wurtzite InN (P63mc) (+1.2% uniaxial strain along [11-20]) was studied in PBE, where its calculated bandgap equals 0.00 eV. Experiment gives unstrained InN (wurtzite, P63mc) a band gap of 0.7 eV (298 K, approximate).

Within LDA, CdO (Fm-3m) (-0.75% biaxial strain in the (111) plane) is found to have a calculated bandgap of 0.00 eV. Measurements on unstrained CdO (Fm-3m) find a band gap of 0.84 eV (100 K, thermoreflectance).

Within HSE06, zinc-blende SiGe (F-43m) (-0.5% biaxial strain in the (001) plane) is found to have a calculated bandgap of 1.07 eV. Experiment gives Si0.5Ge0.5 (alloy, amorphous) an optical gap of 1.45 eV (film, hydrogenated a-Si,Ge:H, about 50 at.% Ge, glow discharge, Tauc plot).

Within PBE, wurtzite AlN (P63mc) (+2% biaxial strain in the (0001) plane, other dimensions held) is found to have a calculated bandgap of 3.62 eV. Measurements on unstrained AlN (hexagonal, P63mc) find a band gap of 6.0 eV.

GaBAs₂ (P4̄m2) was studied in LDA (VWN), where its calculated bandgap equals 0.40 eV.

Within GW (G₀W₀@PBE), half-Heusler TiPdGe is found to have a calculated bandgap of 0.82 eV.

NiAs-type MgSe (P6₃/mmc) was studied in HSE06@PBE, where its calculated bandgap equals 3.43 eV. When MgSe (zinc blende, F-43m) is measured, the band gap is 4.05 eV (300 K).

Within PBE, RuP₂ (Pnnm) (on the lattice of RuAs2) is found to have a calculated bandgap of 0.50 eV. Experiment gives unstrained RuP2 (Pnnm) an optical gap of 0.8 eV (298 K).

rock-salt KF was studied in PBE0@PBE, where its calculated bandgap equals 9.20 eV. Measurements on it find a band gap of 10.8 eV.

Within r2SCAN, Sc2AlN3 (I4/mmm) is found to have a calculated bandgap of 0.67 eV.

CdZnS₂ (P3m1) was studied in GW (G₀W₀@PBE), where its calculated bandgap equals 2.42 eV.

c-BAs (-1.6% biaxial strain in the (111) plane) was studied in MS2, where its calculated bandgap equals 1.42 eV. In the lab, unstrained BAs (zincblende, F-43m) shows a band gap of 1.83 eV (single crystal, UV-Vis transmission).

fcc Sr was studied in LDA, where its calculated bandgap equals 0.00 eV. In the lab, it shows a band gap of 0 eV (a metal, no gap).

Within PBEsol, ScGaAlN₃ (P3m1) (on the lattice of ScInAlN3) is found to have a calculated bandgap of 1.30 eV.

wurtzite BP (+1.6% biaxial strain in the (11-20) plane) was studied in PBEsol, where its calculated bandgap equals 0.83 eV. In experiments on unstrained BP (phase not stated), the band gap is 2.1 eV (indirect, approximate).

Within LDA, CdZnSe₂ (P4̄m2) is found to have a calculated bandgap of 0.83 eV. Measurements on CdZnSe2 (alloy, F-43m) find a band gap of 2.1 eV (experimental value quoted from Adachi's 2009 compilation).